Simulation summary

PBE predicts that the neutral Nb vacancy (VNb) in Ta2NbN3 in Pmc2_1 (24-atom cell, chemical potentials of the pure elements) has a formation energy of 4.19 eV.

PBE gives AuAg3(001) in C2/m (14.7 Å thick film) an electronic DOS in a window of about ±0.2 eV centered on the Fermi energy of 0.264 states/eV per atom.

PBE predicts that LaCuOSe(100) in P4/nmm (8.1 Å thick film) has an EA of 2.22 eV.

HSE06 predicts that ordered Zn0.5Hg0.5Te in P-4m2 (remark: doubtful: it includes the strain energy of another functional's geometry) has an energy of mixing ΔE_mix (reference states: HgTe and ZnTe, both in space group F-43m) of 12.05 meV/atom.

vdW-DF-C09 predicts that InGaNSb(11-20) in P3m1 (5.8 Å thick film) has an electron work function of 4.59 eV.

PBE gives VWN2 in Imm2 a lowest zone-center optical phonon frequency (negative if imaginary) of 233.5 1/cm.

HSE06@PBE predicts that a sheet of MoTe4Br in P-1 (2 layers) has a calculated minimum direct energy gap of 1.398 eV.

vdW-DF-cx predicts that a sheet of BP in P63/mmc (1 layer) has an energy of cleavage of 0.46 J m⁻².

PBEsol gives Si8Ge7Sn in Cm a calculated occupied-unoccupied gap of 0.045 eV.

SCAN predicts that ordered Al0.5In0.5 in P4/mmm (remark: doubtful: it includes the strain energy of another functional's geometry) has a formation energy per atom of 0.13 eV per atom.

LDA gives Li2BaCaH6 in Fm-3m a formation energy per atom of -0.65 eV per atom.

PBE predicts that a Ge substitutional on Al (GeAl) (next to 8 Al, 1 Ti and 3 W) in TiWAl6 in C2/m (1 of 18 replaced) has an electronic DOS in a window of about ±0.4 eV centered on the Fermi energy of 0.346 states/eV per atom.

PBEsol predicts that the (010) surface of MgZn3O4 in Amm2 (11.7 Å film) (remark: doubtful: the gap is so narrow that the bands may be crossed or inverted) has a calculated band gap of 0.09 eV. Experiment gives MgZn3O4 (alloy, P63mc) a band gap of 3.83 eV (film, optical absorption).

PBEsol gives VNbO4 in I-4m2 a magnetic moment of 0.30 μB/atom.

PBEsol predicts that neutral antisite Sr on the Ba sublattice (SrBa) in BaSrZrGeO6 in F-43m (40-atom cell, chemical potentials of the pure elements) has a formation energy of -0.24 eV.

LDA gives an atomically thin sheet of BiSbTe3 in Cm (2L) a calculated band gap of 0.25 eV.

HSE06 gives an atomically thin sheet of H4FeMnO4 in P2/m (1 monolayer) (remark: not the ground state) an EA of 1.13 eV.

LDA gives the (11-20) surface of Sn3C2Ge in P3m1 (5.6 Å film) an electron work function of 4.69 eV.

PBE gives Cr substituting for Co in Co in Fm-3m (1 in 27) (remark: doubtful) a substitution energy E_sub of 0.55 eV.

PBEsol gives a Bi substitutional on Nb (BiNb) in WC-type NbN in P-6m2 (doped with 5.56% bismuth) an electronic DOS in a window of about ±0.4 eV centered on the Fermi energy of 0.130 states/eV per atom.

rev-vdW-DF2 predicts that BiSeI in Pnma has a formation energy per atom of -0.57 eV per atom. As measured, it has a formation enthalpy of -0.3538 eV/atom (powder, 298 K, EMF with an ionic-liquid electrolyte).

PBEsol+D3 gives the (010) surface of BaNCSCl in P21/m (4.6 Å film) an EA of 2.28 eV.

EAM (force field) gives MoAg in P21/m (remark: doubtful) a cell volume per atom of 17.5 Å^3/atom.

SevenNet-0+D3(BJ) (machine-learned potential) gives a Ga substitutional on Sn (GaSn) (next to 6 S) in ordered SnS1.5Se0.5 in P3m1 (+1% biaxial strain in the (0001) plane, 1/8 doping) a substitution energy E_sub of 0.28 eV.